{"formula": "wurtzite MgSe", "sg": "P63mc", "xc": "LDA", "atomic volume [Å3/atom]": 25.3}
{"formula": "L12 Pd3Sn", "sg": "Pm-3m", "xc": "LDA", "compression modulus [GPa]": 196}
{"formula": "cubic Li2CuGe", "sg": "F-43m", "xc": "PBEsol", "atomic volume [Å3/atom]": 12.7}
{"formula": "AlB2-type ScB2", "sg": "P6/mmm", "case": "(10-10) biaxial strain, ε = +0.8%", "xc": "PBEsol", "electrical resistivity at 300 K [μΩ·cm]": 8.2, "experiment": "unstrained ScB2 (P6/mmm): resistivity = 55 μΩ cm"}
{"formula": "trigonal Pd2Cd3", "sg": "P-3m1", "xc": "PET-OMAD-S (machine-learned potential)", "second-order elastic constant C44 [GPa]": 21.54, "Poisson's ratio (Voigt–Reuss–Hill average)": 0.385, "longitudinal sound speed in the polycrystalline material [km s⁻¹]": 3.743, "transverse sound velocity vt of the polycrystalline aggregate [km s⁻¹]": 1.616, "elastic Debye temperature θD [K]": 203.1}
{"formula": "hexagonal WC", "sg": "P-6m2", "xc": "CHGNet 0.3.0 (machine-learned potential)", "remark": "without LO-TO splitting", "highest-frequency Γ mode without LO–TO splitting [cm^-1]": 415}
{"formula": "Os", "sg": "P63/mmc", "case": "+0.8% biaxial strain in the (0001) plane", "xc": "SevenNet-0 (machine-learned potential)", "strain-induced change in total energy [meV per atom]": 2.185, "direction-averaged in-plane stress σip (positive for tension) [GPa]": 3.198}
{"formula": "rock-salt SrS", "case": "(001) biaxial strain, ε = +2.4%", "xc": "PBEsol", "compression modulus [GPa]": 44, "experiment": "unstrained SrS (Fm-3m): bulk modulus = 58 GPa"}
{"formula": "cubic Li3Sb", "sg": "Fm-3m", "xc": "r2SCAN", "atomic volume [Å3/atom]": 17.4, "experiment": "volume = 17.75 Å³/atom (diffraction)"}
{"formula": "cubic AuIn2", "sg": "Fm-3m", "xc": "WC", "atomic volume [Å3/atom]": 23.8, "experiment": "volume = 22.91 Å³/atom (diffraction)"}
{"formula": "MgZnO2", "sg": "P3m1", "xc": "LDA", "remark": "doubtful", "directionally averaged hole effective mass (harmonic mean) [m_0]": 0.753}
{"formula": "cubic ZrTi3N4", "sg": "Pm-3m", "xc": "PBEsol", "longitudinal sound speed in the polycrystalline material [km s⁻¹]": 9.412, "transverse sound velocity vt of the polycrystalline aggregate [km s⁻¹]": 5.551, "elastic Debye temperature θD [K]": 848.6}